Computed values

Task: estimate the HSE result for Cs2PtF6 (No. 225).
Answer: volume 21.4 Å³/atom

Q: What does r²SCAN give for LaBr2I (No. 63)?
A: The volume is 35.0 Å³/atom.

Task: estimate the TM result for Ca2AgSi (No. 225).
Answer: volume 23.1 Å³/atom

Task: estimate the BEEF-vdW result for SrYGa (No. 139).
Answer: volume 32.4 Å³/atom

Q: What does HSE06+D3 give for CNH6F (R3m)?
A: The volume is 8.2 Å³/atom.

Q: What does r²SCAN+SOC give for Na3Sr3AsSb2 (No. 189) (at 6 gigapascals)?
A: The volume is 26.5 Å³/atom.

Task: estimate the GGA-PBEsol result for Pb3SnSeTe3 (No. 123) ((001) biaxial strain, ε = +2%).
Answer: volume 32.9 Å³/atom

Q: What does rev-vdW-DF2 give for PtPdCuSn (No. 119)?
A: The volume is 16.1 Å³/atom.

Q: What does HSE06+D3 give for NS (P21/c)?
A: The volume is 18.2 Å³/atom.

Task: estimate the GFN1-xTB (tight binding) result for GeSi5N8 (No. 216).
Answer: volume 9.2 Å³/atom

Task: estimate the r²SCAN result for Al4P3As (No. 115).
Answer: volume 21.1 Å³/atom

Task: estimate the r²SCAN result for BaPb2Te3 (No. 71).
Answer: volume 38.0 Å³/atom

Task: estimate the optPBE-vdW result for CoNiCu4 (No. 123).
Answer: volume 11.7 Å³/atom

Q: What does r²SCAN give for Zn3CdSb8 (P1)?
A: The volume is 32.3 Å³/atom.

Task: estimate the SCAN result for MoAl (No. 123).
Answer: volume 15.1 Å³/atom

Q: What does PET-OMAD-S (machine-learned potential) give for Y3Zn2 (No. 65)?
A: The volume is 24.4 Å³/atom.

Task: estimate the MACE-MPA-0 (machine-learned potential) result for CsKSe (No. 166).
Answer: volume 45.6 Å³/atom

Task: estimate the r²SCAN result for NaBiHf2O6 (No. 146).
Answer: volume 13.4 Å³/atom

Task: estimate the r²SCAN+rVV10 result for FrAgS (Cmcm).
Answer: volume 36.9 Å³/atom

Q: What does r²SCAN give for antifluorite Mg2Si (+2.4% uniaxial strain parallel to [001])?
A: The volume is 21.6 Å³/atom.
As measured, unstrained Mg2Si (Fm-3m) has a volume of 21.34 Å³/atom (diffraction).

Q: What does r²SCAN give for IrRhZnGa (No. 216) ((110) biaxial strain, ε = -3%)?
A: The volume is 13.0 Å³/atom.

Task: estimate the GGA-PBEsol result for GaAl5P5As (No. 8) ((001) biaxial strain, ε = +1%).
Answer: volume 21.1 Å³/atom

Q: What does r²SCAN give for Na2SeS (No. 186)?
A: The volume is 23.6 Å³/atom.

Task: estimate the SOGGA result for Sc2YAl2N5 (No. 160).
Answer: volume 10.6 Å³/atom